DFT results

Q: What does DFT (r2SCAN) give for Pd3Si4 in C2/m, no. 12?
A: The average first-shell bond length around the Si site is 2.554 Å.

Q: What does DFT (PBEsol) give for Gd2CN2O2 in P-3m1, no. 164?
A: The a-axis length is 3.754 Å, the length of lattice vector c is 8.168 Å, the crystallographic density Dx is 6.437 g/cc, the ⟨dNN⟩ is 1.818 Å, the min. Gd–1NN distance is 2.255 Å and the longest Gd–neighbour distance in the first coordination sphere is 2.575 Å.
Measurements on it find a = 3.781 Å (powder X-ray diffraction).

Q: What does MACE-MPA-0 (machine-learned potential) give for Ti4AuAsN2 in P-6m2 (remark: without LO-TO splitting)?
A: The highest phonon wavenumber at q = 0 (without LO–TO splitting) is 500 1/cm.

Q: What does DFT (r2SCAN) give for MoInO2 in R-3m, no. 166?
A: The crystallographic density Dx is 7.747 g/cc, the ⟨dNN⟩ is 2.163 Å, the a-axis length is 2.883 Å, the length of lattice vector c is 21.69 Å and the average distance from the In site to its 2 nearest neighbors is 2.312 Å.

Task: estimate the PBEsol+DMFT result for V2TaGe6 in C222, no. 21.
Answer: largest screened d-shell local moment in the paramagnetic phase 0.308 μ_B, largest unscreened (instantaneous) d-shell local moment 1.917 μ_B and m*/m_band 1.239

Q: What does DFT (LDA) give for ScMnGa in P4/nmm, no. 129?
A: The C13 is 88.74 GPa, the C33 is 171.6 GPa, the C44 is 46.16 GPa, the largest single-site spin moment (m_max) is 1.855 μ_B, the MAE per atom (> 0 for easy axis) is 0.073 meV atom⁻¹ and the magnetocrystalline anisotropy energy density (positive for an easy axis) is 0.745 MJ/m³.

Q: What does DFT (PBEsol) give for IrNiCu3Al5 in P4mm?
A: The crystallographic density Dx is 7.512 g/cc, the ⟨dNN⟩ is 2.536 Å, the a-axis length is 2.953 Å, the length of lattice vector c is 14.62 Å and the average distance from the Ir site to its 8 nearest neighbors is 2.582 Å.

Q: What does DFT (r2SCAN) give for KCdCO3Cl in P-6m2, no. 187?
A: The volume is 16 Å³ per atom.

Task: estimate the DFT (PBEsol) result for CoNiAg6 in Cmmm, no. 65.
Answer: E_f 0.3 eV atom⁻¹

Q: What does BLYP+D3(BJ) give for Rb2NaP in P6_3/mmc, no. 194?
A: The volume is 32 Å³ per atom.

Q: What does DFT (r2SCAN) give for YCrRh6 in P4/mmm, no. 123?
A: The volume is 15 Å³ per atom.

Q: What does DFT (PBEsol) give for Co5Al4Pb in P4/mmm, no. 123?
A: The E_f is -0.3 eV atom⁻¹.

Task: estimate the DFT (r2SCAN) result for Ge7Si5 in Pm, no. 6.
Answer: E_f 0.0 eV atom⁻¹

Q: What does DFT (PBEsol) give for BaSrFe2O6 in P4/mmm (+6.75% shear strain between [001] and [100])?
A: The DOS near EF (about ±0.2 eV) is 0.222 states/eV per atom, the largest single-site spin moment (m_max) is 2.874 μ_B, the strain energy is 18.24 meV atom⁻¹ and the τ_shear is 7.559 GPa.

Task: estimate the hybrid DFT (HSE06) result for hexagonal lithium peroxide in P6_3/mmc, no. 194.
Answer: electron effective mass 0.83 m₀

Q: What does hybrid DFT (HSE06) give for Y3PtZn2 in P-3m1, no. 164?
A: The DOS near EF (about ±0.2 eV) is 0.468 states/eV per atom.